DFT results

Within PET-OMat-S (machine-learned potential), Al2 Cd3 Pd3 (space group Pmm2, #25) is found to have a formation energy per atom of -0.33 eV atom⁻¹.
C3 Si1 Ta1 Ti7 (space group Cm, #8) (shear strain of +4.5% between the [001] and [010] directions) was studied in DFT (r2SCAN), where its average DOS within approximately ±0.4 eV of the Fermi level equals 0.647 states/eV per atom.
Mo1 O1 S1 (space group P4/nmm, #129) was studied in r2SCAN+D3(BJ)-ATM+SOC, where its calculated bandgap equals 0.00 eV.
Within DFT (r2SCAN), HfV3O8 (space group Pmmm) is found to have an average DOS within approximately ±0.4 eV of the Fermi level of 0.442 states/eV per atom, a spin polarization ratio near the Fermi energy of 99.92 % and a maximum site-projected spin moment of 1.150 μ_B.
Within DFT (r2SCAN), K1 La1 O6 Sn2 (space group P4/mmm, #123) (initial symmetry: Cm (No. 8)) is found to have an energy relative to the P4/mmm phase of 0.00 meV per atom.
Ge5 Sn7 (space group P3m1, #156) was studied in PET-OMAD-S (machine-learned potential), where its min. optical phonon freq. at Γ (imag. as negative) equals 20.48 1/cm.
In experiments on SiC (cubic, beta, F-43m), the formation enthalpy is -65.3 kJ/mol (298.15 K). SiC (space group Cm) was studied in AM05, where its formation energy per atom equals 0.41 eV atom⁻¹.
Within GW (G0W0@PBE), ordered Cs0.5Rb0.5Cl (space group P-3m1, #164) ((0001)-plane biaxial strain: +3%) is found to have a calculated direct gap Eg,dir of 7.597 eV.
Experimentally, unstrained ZrO2 (Pca21) has a volume of 11.28 Å³/atom (diffraction). ZrO2 (space group Pca21) (-1% biaxial strain in the (100) plane) was studied in rigid-ion Morse (force field), where its average volume per atom equals 11.3 A^3/atom.
Within PBE+D3(BJ), Se1 Te1 W1 (space group P63mc, #186) (+2% uniaxial strain parallel to [11-20]) is found to have a mean transverse strain ε_trans of -0.335 %.
aluminum orthoniobate (space group P-4m2, #115) (at 20 GPa) was studied in PET-OMAD-S (machine-learned potential), where its min. optical phonon freq. at Γ (imag. as negative) equals -138.4 1/cm.
ordered Cd0.5Zn0.5O (space group P3m1, #156) was studied in DFT (PBEsol), where its unit-cell edge length a equals 3.385 Å, its length of lattice vector c equals 16.87 Å, its ρ equals 6.242 g/cc, its average nearest-neighbor distance ⟨dNN⟩ equals 2.048 Å, its shortest Cd–X distance (X in the first shell) equals 2.159 Å and its maximum distance from Cd to its first-shell neighbors equals 2.205 Å.